Calculated properties

Crystal; Symmetry; System; Functional; Remark; Result; experiment
TiSiO4 (titanium orthosilicate); #4; (001) slab, slab thickness = 4.8 Å; rSCAN; doubtful: it includes the strain energy of another functional's geometry; γ_surf 1.34 J m⁻²; -
δ-Al3Ni2; -; -; r2SCAN meta-GGA; -; electronic density of states near the Fermi level (within about 0.4 eV) 0.270 states/eV per atom; -
BaWO4 (barium tungsten oxide); #141; (110) slab, slab thickness = 8.5 Å; r2SCAN meta-GGA; -; γ_surf 0.45 J m⁻²; -
Mo2N5TaW2; #156; C_N (next to 3 Mo and 3 W), 1 in every 20 substituted; DFT (PBE); -; "unit-cell parameter a 2.897 Å; lattice parameter c 14.33 Å; mean dopant-site bond length (CN = 6) 2.183 Å; ΔV/V (per-atom volumes) 0.037 %"; -
Ca3NSi; #221; -; DFT-LDA; -; "electronic density of states near the Fermi level (within about 0.4 eV) 0.704 states/eV per atom; shear modulus (VRH average) 44.92 GPa; Young's modulus E in the Hill approximation 110.5 GPa; C11 126.2 GPa; C12 38.92 GPa; C44 45.82 GPa"; -
SiO2 (silicon(IV) oxide); #33; (010) slab, slab thickness = 14.2 Å; DFT (PBE); -; "average nearest-neighbour interatomic distance 1.618 Å; slab thickness d between the centres of the outermost atoms 13.28 Å; minimum interatomic distance 1.533 Å"; -
ClCs6IO2; #187; (11-20) slab, slab thickness = 16.2 Å; rev-vdW-DF2; -; calculated minimum direct band gap 1.012 eV; -
β-divanadium pentoxide; -; isolated sheet, 2-layer slab; optB88-vdW; -; electron affinity χ 7.34 eV; V2O5 (Pmmn): electron affinity 6.46 eV
3R-MoSSe; -; -; PW91; doubtful: it includes the strain energy of another functional's geometry; ΔHf -0.76 eV atom⁻¹; -
HfZr; P-6m2; (11-20) surface, 9.5 Å film; DFT (PBEsol); doubtful; electronic density of states near the Fermi level (within about 0.2 eV) 0.905 states/eV per atom; -
inverse perovskite Ba3OPb; -; -; DFT-LDA; -; ΔHf -1.55 eV atom⁻¹; -
Al2GaO6Sc; #146; neutral V_Ga, 40-atom host supercell; DFT (PBEsol); -; "mean outward displacement of first-shell atoms from the defect site 0.182 Å; largest displacement magnitude among host-lattice atoms 0.433 Å"; -
Co2Pd; Immm; (100) surface, 5.2 Å film; vdW-DF; -; "electronic density of states near the Fermi level (within about 0.2 eV) 1.102 states/eV per atom; spin polarization around the Fermi energy -67.77 %; maximum site-projected spin moment 1.964 μ_B"; -
AlBN2; #156; Ge_Al, 1 in every 9 substituted; DFT (PBE); -; "unit-cell parameter a 2.862 Å; lattice parameter c 4.758 Å; mean dopant-site bond length (CN = 4) 1.937 Å; ΔV/V (per-atom volumes) 1.045 %"; -
ordered PbS0.75Se0.25; #166; (10-10) slab, slab thickness = 3.7 Å; DFT (PBE); -; γ_surf 0.37 J m⁻²; -
Al4As3O16P; #82; -; DFT (PBEsol); -; volume per atom 16.2 Å³ per atom; -
SnSSe; Imma; (110) surface, 5.3 Å film; PBE+D3(BJ); doubtful: it includes the strain energy of another functional's geometry; γ_surf 0.48 J m⁻²; -
GeN2OSi; #4; (100) slab, slab thickness = 9.6 Å; PBE+D3(BJ); -; electron affinity χ 3.85 eV; -
ordered GeS0.2Te0.8; #8; (010) slab, slab thickness = 8.2 Å; r2SCAN meta-GGA; doubtful; calculated minimum direct band gap 0.838 eV; -
AlAs2Ga3Sb2; #156; (11-20) slab, slab thickness = 6.3 Å; DFT (PBE); -; "average nearest-neighbour interatomic distance 2.521 Å; slab thickness d between the centres of the outermost atoms 4.913 Å; minimum interatomic distance 2.446 Å"; -
Ga4PAs2Sb; Cm; (010) surface, 10.3 Å film; DFT (PBE); -; calculated band gap 0.77 eV; -
CCoMnTe; #31; -; r2SCAN meta-GGA; -; "electronic density of states near the Fermi level (within about 0.4 eV) 0.410 states/eV per atom; spin polarization around the Fermi energy -9.20 %; maximum site-projected spin moment 2.567 μ_B"; -
Ni (nickel); -; (001) slab, slab thickness = 3.5 Å; DFT (PBE); -; "average nearest-neighbour interatomic distance 2.403 Å; slab thickness d between the centres of the outermost atoms 1.638 Å; minimum interatomic distance 2.403 Å"; -
O4RuW; #65; (100) slab, slab thickness = 6.8 Å; DFT (PBE); -; work function Φ 5.63 eV; -
Hg2Mg; #12; -; DFT (PBEsol); -; volume per atom 21.1 Å³ per atom; Hg2Mg (I4/mmm): volume 21.60 Å³/atom (diffraction)
ordered Al0.5Ga0.5Sb; #115; -; PBEsol+D3(BJ); -; volume per atom 27.9 Å³ per atom; -
BaO6SnZr2; #25; -; r2SCAN meta-GGA; -; volume per atom 14.8 Å³ per atom; -
C14 Co2Ta; -; Ru_Co (site 2 of 2), 1 in every 24 substituted; DFT (PBE); -; "unit-cell parameter a 4.766 Å; lattice parameter c 7.799 Å; mean dopant-site bond length (CN = 6) 2.450 Å; ΔV/V (per-atom volumes) 0.765 %"; -
InGaZnO4 (indium gallium zinc oxide); #160; Cd_Ga, 1 in every 4 substituted; DFT (PBEsol); -; "unit-cell parameter a 3.363 Å; lattice parameter c 25.85 Å; mean dopant-site bond length (CN = 5) 2.140 Å; ΔV/V (per-atom volumes) 2.945 %"; -
MoTaW; #38; (010) slab, slab thickness = 9.0 Å; r2SCAN meta-GGA; doubtful: the k-mesh, or the interpolation on it, may be too coarse; electronic density of states near the Fermi level (within about 0.2 eV) 0.657 states/eV per atom; -
Al14NiPt; #65; -; DFT (PBEsol); -; K0 105 GPa; -
ordered Si0.5Ge0.5; #4; -; MACE-MPA-0 (machine-learned potential); -; enthalpy of mixing ΔH_mix with respect to pure P43212 germanium and P43212 silicon 38.51 meV/atom; -